{"compound": "Ta2Nb7", "space_group": "C2/m", "system": "+1% biaxial strain in the (100) plane", "method": "HSE06", "volume [Å³/atom]": 18.0}
{"compound": "Zr4AuSnC2", "space_group": "P-6m2", "method": "BEEF-vdW", "volume [Å³/atom]": 17.8}
{"compound": "BaAl4", "space_group": "I4/mmm", "method": "PET-OMAD-S (machine-learned potential)", "volume [Å³/atom]": 22.9}
{"compound": "Ti3S3Se2Te", "space_group": "P3m1", "method": "r2SCAN+D3(BJ)", "volume [Å³/atom]": 21.5}
{"compound": "Zn5S3SeTe", "space_group": "Imm2", "method": "PET-OMAD-S (machine-learned potential)", "volume [Å³/atom]": 21.5}
{"compound": "AgAl5", "space_group": "P4/mmm", "method": "MACE-MPA-0 (machine-learned potential)", "volume [Å³/atom]": 16.6}
{"compound": "Cs3RbAu2P2", "space_group": "Pm", "system": "+1.5% biaxial strain in the (001) plane", "method": "optB88-vdW", "volume [Å³/atom]": 33.7}
{"compound": "SrTiPt", "space_group": "P4/nmm", "method": "PBEsol", "volume [Å³/atom]": 24.2}
{"compound": "TiSe", "space_group": "P-6m2", "method": "BEEF-vdW", "volume [Å³/atom]": 17.4, "expt.": "TiSe (P63/mmc): volume = 17.06 Å³/atom (diffraction)"}
{"compound": "SnSi4O9", "space_group": "C2", "method": "MACE-MPA-0 (machine-learned potential)", "volume [Å³/atom]": 11.5}
{"compound": "RbKNaRhH6", "space_group": "P3m1", "method": "r2SCAN", "volume [Å³/atom]": 17.1}
{"compound": "AgTaWMo", "space_group": "Pmmm", "method": "rSCAN", "volume [Å³/atom]": 16.5}
{"compound": "AgCdInSe3", "space_group": "Cm", "method": "r2SCAN+D3(BJ)-ATM", "volume [Å³/atom]": 28.0}
{"compound": "wolframite-type magnesium wolframate", "system": "-1% biaxial strain in the (001) plane", "method": "HSE06", "volume [Å³/atom]": 10.8, "expt.": "unstrained MgWO4 (P2/c): volume = 10.98 Å³/atom (diffraction)"}
{"compound": "TiAu2", "space_group": "I4/mmm", "method": "r2SCAN", "volume [Å³/atom]": 16.9, "expt.": "volume = 16.74 Å³/atom (diffraction)"}
{"compound": "zincblende aluminium arsenide", "space_group": "F-43m", "system": "-3% uniaxial strain along [110]", "method": "r2SCAN", "volume [Å³/atom]": 22.5, "expt.": "unstrained AlAs (F-43m): volume = 22.67 Å³/atom (diffraction)"}
{"compound": "HfNbSn", "space_group": "Fmm2", "method": "optB88-vdW", "volume [Å³/atom]": 20.9}
{"compound": "CuC2N3 (copper(I) dicyanamide)", "space_group": "Cmcm", "system": "+1% biaxial strain in the (010) plane", "method": "r2SCAN+D3(BJ)", "volume [Å³/atom]": 13.0}
{"compound": "TiV2MoO6", "space_group": "R3", "system": "-2.4% biaxial strain in the (11-20) plane", "method": "r2SCAN", "remark": "doubtful", "volume [Å³/atom]": 10.3}
{"compound": "Ga2AlSb3", "space_group": "I-4m2", "system": "+3.6% uniaxial strain along [100]", "method": "PET-OMat-S (machine-learned potential)", "volume [Å³/atom]": 30.7}
{"compound": "Nb2Pd", "space_group": "Fmmm", "system": "-0.5% biaxial strain in the (100) plane", "method": "PBEsol", "volume [Å³/atom]": 16.4}
{"compound": "stannite-type Cu2HgSnS4", "system": "-0.75% biaxial strain in the (001) plane", "method": "r2SCAN+SOC", "volume [Å³/atom]": 21.2}
{"compound": "Au3InSnBi", "space_group": "R3", "method": "MACE-MPA-0 (machine-learned potential)", "volume [Å³/atom]": 23.9}
{"compound": "B3PAsSb", "space_group": "Cm", "method": "optPBE-vdW", "volume [Å³/atom]": 14.7}